r2SCAN gives AuGaSe2 in P-4m2 a volume of 24.6 Å³/atom.

PBEsol gives SrCaCdAsSb in Cmc21 (under uniaxial strain of +2% in the [100] direction) a volume of 28.6 Å³/atom.

r2SCAN predicts that SrCd2P2 in P-3m1 has a volume of 24.1 Å³/atom.

r2SCAN gives IrSi2 in Pnnm a volume of 15.6 Å³/atom.

PBEsol gives HfTi3Zr4N2 in Fmmm a volume of 16.4 Å³/atom.

PBEsol gives HgZn4Te5 in Imm2 a volume of 29.1 Å³/atom.

r2SCAN gives Ta4MoW5 in P4/mmm a volume of 16.6 Å³/atom.

r2SCAN predicts that CuGeAsS in R3m has a volume of 20.0 Å³/atom.

MACE-MPA-0 (machine-learned potential) predicts that NaGa4 in I4/mmm has a volume of 21.0 Å³/atom. As measured, it has a volume of 20.17 Å³/atom (diffraction).

PET-MAD-S 1.6 (machine-learned potential) predicts that Hf2ZrRh in P4/mmm (under uniaxial strain of -0.8% in the [110] direction) has a volume of 19.8 Å³/atom.

mBEEF gives Sr2BaPbS4 in P2/m a volume of 29.2 Å³/atom.

rMS-RPBEl gives CsRbK2Zn2O4 in Amm2 a volume of 25.3 Å³/atom.

MS-B86bl predicts that chalcopyrite BeSiAs2 has a volume of 19.3 Å³/atom.

PBEsol predicts that Zr2TaNbGe2 in Immm ((001) biaxial strain, ε = -3%) has a volume of 17.4 Å³/atom.

r²SCAN+rVV10+SOC gives InGa3TlSb5 in R3m a volume of 31.2 Å³/atom.

r2SCAN predicts that Mn3FeAu2C2 in Pm has a volume of 12.0 Å³/atom.

rSCAN gives YCu5 in F-43m a volume of 14.2 Å³/atom. When YCu5 (P6/mmm) is measured, the volume is 14.81 Å³/atom (diffraction).

PBEsol predicts that LuH2O2Cl in P21/m has a volume of 11.2 Å³/atom. As measured, LuH2O2Cl (P21/m) has a volume of 11.46 Å³/atom (140 K, diffraction).

r2SCAN predicts that Re3Si4 in I4/mmm (pressurized to 4 GPa) has a volume of 12.8 Å³/atom.

HSE06 gives MgRh2AgB in P4/mmm a volume of 14.1 Å³/atom.

r2SCAN gives NaZn2AlSe3S in Cm a volume of 23.6 Å³/atom.

r²SCAN+SOC gives SrCu in R-3m a volume of 31.1 Å³/atom.

r2SCAN gives La2Ni3Ge in P-6m2 a volume of 20.1 Å³/atom.

BLYP predicts that V3Ni2 in I4/mmm (under uniaxial strain of -1% in the [001] direction) has a volume of 12.7 Å³/atom.